DFT results

compound, symmetry, system, expt., theory, remark, m_e* [mₑ]
Ca4Sb2S, I4/mmm, -, -, AK13, -, 0.54
LiLuNiSi, F-43m, -, -, DFT-PBEsol, -, 0.67
WZ aluminium arsenide, -, -2% [0001] uniaxial strain, "unstrained AlAs (zincblende, F-43m): electron mass 0.35 m_e (300 K)", PBEsol+D3, doubtful, 0.18
CuAu-ordered In0.5Ga0.5P, P-4m2, (001)-plane biaxial strain: -1.2%, "In0.5Ga0.5P (alloy, F-43m): electron mass 0.092 m_e (film, optically detected cyclotron resonance)", DFT-PBEsol, -, 0.08
CsAlTe2, C2/c, -, -, TASK, -, 0.82
Ca3MgO12, C2, -, -, DFT (LDA), -, 1.88
Sr2Al3GaSe8, Pm, -, -, DFT-r2SCAN, -, 0.58
C4H8N10O8, P-1, pressure: 2 GPa, -, HSE06+D3(BJ), doubtful: the cell isn't fully relaxed, 3.85
Te4As3PSe2, Cm, -, -, HSE06+D3(BJ), -, 0.11
AgAlZr2O6, Pmm2, -, -, DFT-r2SCAN, -, 0.50
KNaZn3O4, Cm, "+2.25% biaxial strain in the (001) plane, other dimensions held", -, DFT-PBEsol, -, 0.24
C14H12O8S4, P-1, pressure: 4.5 GPa, -, r2SCAN+D4, -, 4.11